Simulation summary

Cd₃In₃P₃SeS₂ [Cm, #8] was studied in DFT (PBEsol), where its polycrystalline longitudinal sound velocity equals 4.370 km s⁻¹, its polycrystalline transverse sound velocity equals 2.222 km s⁻¹ and its θD from the mean sound velocity equals 251.5 K.
GaAlIn2PAs3 [Pmm2] was studied in DFT-LDA, where its average volume per atom equals 24.3 Å³/atom.
Ti₂Ru₃IrAl₂ [I4̄m2, #119] was studied in HSE06 hybrid DFT, where its ΔEf equals -1.11 eV per atom.
Within optB88-vdW, Sn₂ZrSe₆ [R3̄, #148] (remark: without LO-TO splitting) is found to have a top zone-centre optical mode of 224 cm⁻¹.
Within DFT (PBEsol), MgY₂ScC [P4/mmm, #123] (remark: without LO-TO splitting) is found to have a top zone-centre optical mode of 386 cm⁻¹.
Within HSE03, Cu₂CaGeTe₄ [I4̄2m, #121] is found to have a calculated smallest valence-to-conduction band gap at the same k-point of 1.360 eV.
ZrSe₂ [R3̄m, #166] (under biaxial strain of +0.75% in the (0001) plane) was studied in r2SCAN+D3(BJ), where its calculated smallest valence-to-conduction band gap at the same k-point equals 1.401 eV. As measured, unstrained ZrSe2 (P-3m1) has a smallest direct gap of 1.61 eV.
Mn4Pd3Fe [P4/mmm] was studied in r2SCAN meta-GGA, where its ΔEf equals -0.30 eV per atom.
Within HSE06 hybrid DFT, BeCdSe2 [Pmn21] is found to have an average volume per atom of 22.2 Å³/atom.
Within rSCAN, Be2Zn2Se3Te [R3m] is found to have an average volume per atom of 21.4 Å³/atom.
Within r2SCAN meta-GGA, Ag₄Pd₂GaAl [P6̄m2, #187] is found to have an average volume per atom of 17.2 Å³/atom.
Within SevenNet-l3i5+D3(BJ) (machine-learned potential), MgZn₅S₂Te₄ [P3m1, #156] (at a pressure of 6 GPa) (remark: without LO-TO splitting) is found to have a top zone-centre optical mode of 408 cm⁻¹.
Within DFT (PBEsol), MgZnSe₂ [R3̄m, #166] is found to have a ΔEf of -0.81 eV per atom.
NbSiAs [P4/nmm, #129] was studied in DFT (PBEsol), where its ΔEf equals -0.68 eV per atom.
TiZrCu2 [P4mm] was studied in MACE-MPA-0 (machine-learned potential), where its average volume per atom equals 16.0 Å³/atom.
Within HSE06 hybrid DFT, AgAlSe2 [P3m1] (+0.75% uniaxial strain along [1-100]) is found to have a lowest ω_opt(Γ) (< 0 if imaginary) of 37.76 cm⁻¹.
Within HSE06 hybrid DFT, NiIn₂ [P4/mmm, #123] is found to have an electronic density of states near the Fermi level (within about 0.2 eV) of 0.354 states/eV per atom and an average Fermi velocity of 10.29 10⁵ m/s.
Al₄P₃Sb [P3m1, #156] (same cell size and shape as Ga₄P₃Sb) was studied in GFN1-xTB (tight binding) (remark: without LO-TO splitting), where its top zone-centre optical mode equals 400 cm⁻¹.
Au₆In [P4/mmm, #123] was studied in r2SCAN meta-GGA, where its electronic density of states near the Fermi level (within about 0.2 eV) equals 0.311 states/eV per atom.
L21 CrCo₂Al (ε_biax = +2% in the (001) plane, all other strains zero) was studied in PBEsol+SOC, where its total magnetic moment per atom equals 0.75 Bohr magnetons per atom. In experiments on unstrained CrCo2Al (Fm-3m), the saturation moment per atom is 0.388 μB (ground state).
Lu3HfPd4 [Cm] (+1.6% uniaxial strain along [001]) was studied in MGGAC, where its electronic density of states near the Fermi level (within about 0.2 eV) equals 0.568 states/eV per atom.
MoC [Cmcm, #63] was studied in PBEsol+DMFT, where its maximum dynamically screened moment of a d shell in the paramagnetic state equals 0.036 μ_B, its largest instantaneous d-shell moment m_inst equals 1.722 μ_B and its quasiparticle mass enhancement equals 1.081.
Ba3SrTa2Se9 [P-3m1] was studied in r2SCAN+D3(BJ)-ATM, where its ΔEf equals -1.57 eV per atom.
Zr₂Nb₂AlGa [Cmcm, #63] was studied in HSE12s, where its calculated E_gap equals 0.00 eV.
Ni₄ZnAs₃ [P6̄m2, #187] was studied in DFT-LDA (remark: doubtful: it includes the strain energy of another functional's geometry), where its ΔEf equals -0.18 eV per atom.
Within r2SCAN+rVV10, CaMnRhAs₂ [F222, #22] is found to have an electronic density of states near the Fermi level (within about 0.4 eV) of 0.525 states/eV per atom.
Within HSE06 hybrid DFT, Rb₂Au₆Se₃S [Cm, #8] is found to have a calculated smallest valence-to-conduction band gap at the same k-point of 2.186 eV.
β-V2O5 [P21/m] was studied in DFT-LDA, where its calculated E_gap equals 1.42 eV. When V2O5 (Pmmn) is measured, the optical gap is 2.31 eV (powder, diffuse reflectance).
ZrN [P6̄2m, #189] was studied in DFT (PBEsol), where its ΔEf equals -1.59 eV per atom. In experiments on ZrN (Fm-3m), the formation enthalpy is -368.4 kJ/mol, or -1.909 eV/atom (298 K).
Within PET-MAD-S 1.6 (machine-learned potential), Pb₂SeTe [P6̄m2, #187] is found to have an average volume per atom of 39.8 Å³/atom.
FePt₃ [P4/mmm, #123] was studied in HSE06 hybrid DFT, where its average volume per atom equals 14.6 Å³/atom. Experimentally, FePt3 (Pm-3m) has a volume of 14.42 Å³/atom (diffraction).
Within AM05, NiAu₄Ag [P4/mmm, #123] (shear strain of +1.5% between the [100] and [001] directions) is found to have an electronic density of states near the Fermi level (within about 0.2 eV) of 0.482 states/eV per atom.